{"compound": "delta-NTi", "method": "GGA-PBE", "bulk modulus B [GPa]": 279, "measured": "bulk modulus = 318 GPa (rock-salt)"}
{"compound": "ZnSnN2", "space_group": "P-6m2", "system": "+1% uniaxial strain along [1-100]", "method": "GGA-PBEsol", "remark": "doubtful", "average DOS within approximately ±0.2 eV of the Fermi level [states/eV per atom]": 0.108}
{"compound": "ordered Mg₀.₅Zn₀.₅Se", "space_group": "P6₃mc", "system": "+3.6% (0001) biaxial strain", "method": "GGA-PBEsol", "lowest q = 0 optical phonon frequency ν_opt (minus sign if imaginary) [1/cm]": 33.03}
{"compound": "GaIn₃N₅Sc", "space_group": "R3m", "method": "PET-OMat-S (machine-learned potential)", "remark": "without LO-TO splitting", "highest Γ-point phonon frequency [1/cm]": 620}
{"compound": "Al₂ClN", "system": "free-standing 2D crystal", "method": "PW91", "ionization energy [eV]": 5.37}
{"compound": "PtSTe", "space_group": "P3m1", "system": "keeping the SnSTe lattice", "method": "rev-vdW-DF2", "mean nearest-neighbor separation [Å]": 2.589, "avg. NN distance at the Pt site (6 neighbors) [Å]": 2.590}
{"compound": "LiNiO₉P₃", "space_group": "R3", "method": "optB86b-vdW+U", "highest spin magnetic moment among all atomic sites [μ_B]": 1.808}
{"compound": "SSe₅Ti₃", "space_group": "P3m1", "method": "optB88-vdW", "elastic constant C33 [GPa]": 37.65, "elastic constant C44 [GPa]": 12.15, "Poisson's ratio νH in the Hill approximation": 0.238}
{"compound": "Ga", "space_group": "Fmmm", "method": "RPBE", "calculated bandgap [eV]": 0.00, "measured": "Ga (Cmce): band gap = 0 eV (a metal, no gap)"}
{"compound": "Bi₃Sb₅", "space_group": "R3m", "system": "-0.75% (0001) biaxial strain", "method": "GGA-PBEsol", "total energy per atom referenced to zero strain [meV per atom]": 1.046, "average in-plane normal stress (+ tensile, − compressive) [GPa]": -0.698}
{"compound": "Pb3SnO", "space_group": "Pm-3m", "method": "r2SCAN+rVV10", "average volume per atom [A^3/atom]": 25.2}
{"compound": "NaCu2NiF7", "space_group": "C2/c", "method": "PBE+U", "unit-cell parameter a [Å]": 12.17, "lattice parameter b [Å]": 7.395, "c-axis length [Å]": 7.105, "lattice parameter β (conventional cell) [°]": 121.8}